## orthorhombic InGaN<sub>2</sub> (Pmc2<sub>1</sub>, No. 26)
HSE06 hybrid DFT results
calculated smallest direct band-gap energy E<sub>g</sub>,dir: 1.63 eV
calculated band gap with SOC: 1.63 eV
theoretical density: 6.64 g/cm3
energy above the lowest-energy combination of other phases: 70 meV/atom
measured: In0.5Ga0.5N (alloy, wurtzite, P63mc): band gap = 1.75 eV (film, 295 K, optical absorption)